DFT results

With PBE+D3(BJ), we obtain for the (110) facet of potassium fluoride (KF) (#225) (7.5 Å film) a theoretical energy gap of 4.68 eV. When bulk KF (Fm-3m) is measured, the band gap is 10.9 eV.
Calculations on Cd2HgSTe2(010) (#44) (6.7 Å film) with LDA yield a theoretical energy gap of 1.00 eV.
Calculations on arsenic(III) selenide (As2Se3) (#12) with PBE+D3(BJ) yield a theoretical energy gap of 0.51 eV. When As2Se3 (amorphous) is measured, the optical gap is 1.76 eV (298 K, Tauc gap).
With PBE, we obtain for Al2As3Ga3P2(11-20) (#160) (4.0 Å film) a theoretical energy gap of 1.84 eV.